## Ca2Zn7Cu5Ge4 (Fmm2)
DFT-HSE06 results
average volume per atom: 16 A^3/atom

## half-Heusler TiIrAs
r2SCAN+SOC results
average volume per atom: 17 A^3/atom

## V2CoPd (#123)
DFT-PBEsol results
average volume per atom: 12 A^3/atom

## WMoSSe3 (Pmc21)
rVV10 results
average volume per atom: 21 A^3/atom

## zinc-blende cadmium selenide
DFT-r2SCAN results
average volume per atom: 29 A^3/atom
lab value: CdSe (P63mc): volume 28.05 Å³/atom (diffraction)

## CuAg3Br2Cl6 (#8)
r2SCAN+D3(BJ) results
average volume per atom: 24 A^3/atom

## BaPbCu4O4 (I-4m2)
DFT-r2SCAN results
average volume per atom: 16 A^3/atom

## RbAg2Cl3 (Immm)
MACE-MPA-0+D3(BJ) (machine-learned potential) results
average volume per atom: 26 A^3/atom

## La2GaAlSi4 (Amm2)
DFT-PBEsol results
average volume per atom: 20 A^3/atom

## LaY3Ni14 (R3m)
MACE-MPA-0 (machine-learned potential) results
average volume per atom: 14 A^3/atom

## Rb3AuI2 (#139)
PET-MAD-S 1.6+D3(BJ) (machine-learned potential) results
average volume per atom: 46 A^3/atom

## CsVN2 (I41/amd)
WC results
average volume per atom: 18 A^3/atom

## Ca4MnHgO6 (#12)
DFT-r2SCAN results
average volume per atom: 13 A^3/atom

## Cs4BeAs2 (#166)
PBE0+SOC results
average volume per atom: 44 A^3/atom

## Sc6SiTe5 (#12)
DFT-PBEsol results
average volume per atom: 24 A^3/atom

## PbMn2Cl6 (#162)
DFT-HSE06 results
average volume per atom: 26 A^3/atom

## CoPdZn2 (#123)
DFT-r2SCAN results
average volume per atom: 13 A^3/atom

## SrTl2O2 (#166)
rev-vdW-DF2 results
remark: doubtful: it relaxed to a cell whose proportions differ from the given one's by over 8%
average volume per atom: 21 A^3/atom

## SnF3 (#225)
DFT-HSE06 results
average volume per atom: 21 A^3/atom

## SrNiCu2Ga4 (#166)
DFT-PBEsol results
average volume per atom: 17 A^3/atom

## Sb4SeTe5 (#10)
MACE-MPA-0+D3(BJ) (machine-learned potential) results
average volume per atom: 31 A^3/atom

## Ta2MoGa (#123)
DFT-PBEsol results
average volume per atom: 16 A^3/atom

## Ca2CoNaN (#123)
SevenNet-0 (machine-learned potential) results
average volume per atom: 20 A^3/atom

## Cu5Co3Ni6 (#8)
DFT-PBEsol results
average volume per atom: 11 A^3/atom